Formula & Symmetry & System & experimental value & Functional & Remark & Calculated smallest direct gap [eV] \\
\hline
half-Heusler LiMgAs & - & - & - & r2SCAN+rVV10 & - & 2.371 \\
zinc oxide & F$\bar{4}$3m, cubic & +2.4% biaxial strain in the (001) plane, other dimensions held & unstrained ZnO (zinc blende, F-43m): band gap = 3.27 eV & DFT (PBEsol) & - & 0.474 \\
ordered AlSb$_{0.25}$As$_{0.75}$ & I$\bar{4}$2m, tetragonal & - & - & HSE06@PBE & - & 1.744 \\
silicon carbide & P3m1, trigonal & +2% uniaxial strain along [1-100], other dimensions held & unstrained SiC (cubic, F-43m): smallest direct gap = 6.0 eV (300 K) & HSE06 hybrid DFT & - & 3.232 \\
zinc-blende GaSb & F-43m & at 3 GPa & GaSb (F-43m) at ambient pressure: band gap = 0.8 eV (80 K, optical absorption edge) & WC & - & 0.331 \\
aluminum antimonide & - & -3% uniaxial strain along [110] & AlSb (F-43m): smallest direct gap = 2.22 eV (single crystal, 300 K, p-type, electroreflectance) & HSE06 hybrid DFT & - & 2.227 \\
Ga$_2$AlPSb$_2$ & I$\bar{4}$m2, tetragonal & - & - & PBE+D3(BJ) & - & 0.596 \\
w-boron nitride & P6$_3$mc, hexagonal & - & BN (hexagonal (layered), P63/mmc): smallest direct gap = 6.42 eV (film, 300 K, photocurrent excitation spectroscopy) & DFT (PBEsol) & - & 8.210 \\
indium phosphide & - & +3% uniaxial strain along [001] & unstrained InP (cubic (-43m), F-43m): band gap = 1.35 eV & HSE06 hybrid DFT & - & 1.357 \\
Nowotny–Juza lithium zinc phosphide & - & at 12 GPa & - & PBEsol+D3(BJ) & - & 2.537 \\
sodium indate & R$\bar{3}$m, rhombohedral & +1% uniaxial strain along [0001] & unstrained NaInO2 (rhombohedral delafossite, R-3m): band gap = 3.9 eV (powder, diffuse reflectance spectroscopy) & PBEsol+D3(BJ) & - & 2.036 \\
cadmium gallium selenide & I$\bar{4}$, tetragonal & on the lattice of CdGa2S4 & unstrained CdGa2Se4 (I-4): smallest direct gap = 2.5 eV (photoconductivity) & HSE06@PBE & - & 2.433 \\
wurtzite BeTe & P63mc & - & BeTe (zinc blende, F-43m): smallest direct gap = 4.1 eV (300 K, optical reflection) & HSE06@PBE & - & 3.568 \\
tetragonal germanium dioxide & - & at 6 GPa & GeO2 (rutile, P42/mnm) at ambient pressure: band gap = 4.68 eV & HSE06@PBE & - & 3.741 \\
vacancy-ordered double perovskite cesium hexabromostannate & - & - & - & HSE06@PBE & - & 2.463 \\
Si2GeSn & Pmm2 & +1.5% biaxial strain in the (001) plane & - & PBE0 & doubtful: the step to a band edge, which was taken from another method's bands, may not hold here & 1.535 \\
AlBN2 & P-4m2 & - & - & DFT-LDA & - & 3.008 \\
ordered Mg$_{0.5}$Zn$_{0.5}$O & P$\bar{6}$m2, hexagonal & - & Mg0.5Zn0.5O (alloy, P63mc): band gap = 4.5 eV (film) & GW (G0W0 from PBE) & - & 3.787 \\
B$_2$AsSb & P$\bar{4}$m2, tetragonal & +1.2% biaxial strain in the (001) plane & - & HSE06@PBE & - & 1.329 \\
ordered CdS$_{0.5}$Se$_{0.5}$ & P$\bar{4}$m2, tetragonal & - & - & WC & - & 0.652 \\
ordered Cd$_{0.5}$Hg$_{0.5}$Se & P3m1, trigonal & - & - & HSE06+D3(BJ) & - & 0.584 \\
hexagonal lanthanum chloride & P6$_3$/m, hexagonal & - & optical gap = 6.53 eV (10 K, luminescence excitation spectrum) & DFT (PBEsol) & - & 4.053 \\
defect chalcopyrite zinc aluminum selenide & - & - & band gap = 3.52 eV (13 K, optical energy gap) & DFT (PBEsol) & - & 2.192 \\
BAl$_2$P$_2$As & I$\bar{4}$m2, tetragonal & - & - & HSE06@PBE & - & 1.556 \\